Computed values

When zinc-blende GaSb is calculated with r²SCAN, the cell volume per atom is 28.9 Å3/atom.

When ZrTe2 in P-3m1 is calculated with PBE+D3(BJ), the cell volume per atom is 28.4 Å3/atom.

We ran PBE+D3(BJ) on CaTiO2I2 in P4mm (at 2 GPa) and found that its cell volume per atom is 19.6 Å3/atom.

When CdSiO3 in C2/m is calculated with GGA-PBE, the cell volume per atom is 12.6 Å3/atom. In experiments on CdSiO3 (P21/c), the volume is 12.62 Å³/atom (293 K, diffraction).

We ran GGA-PBE on ZrCo3P2 in P6/mmm and found that its cell volume per atom is 12.5 Å3/atom.

When MnFeNi in P3m1 is calculated with GGA-PBEsol, the cell volume per atom is 10.2 Å3/atom.

When Ga4SbAs3 in P-43m is calculated with GGA-PBE, the cell volume per atom is 25.5 Å3/atom.

When pyrite-type MgTe2 (-1.5% biaxial strain in the (111) plane) is calculated with r²SCAN, the cell volume per atom is 28.9 Å3/atom. As measured, unstrained MgTe2 (Pa-3) has a volume of 28.89 Å³/atom (diffraction).

When ScB2N3 in R32 is calculated with rVV10, the cell volume per atom is 11.6 Å3/atom.

We ran GFN1-xTB (tight binding) on GaAl4As5 in R3m (+1.2% biaxial strain in the (0001) plane) and found that its cell volume per atom is 22.5 Å3/atom.

When WZrS4 in P-6m2 (+3% biaxial strain in the (0001) plane) is calculated with PBE+D3(BJ), the cell volume per atom is 20.3 Å3/atom.

We ran GGA-PBE on Mg3ZnO4 in Pm-3m (-1.6% biaxial strain in the (001) plane) and found that its cell volume per atom is 9.6 Å3/atom.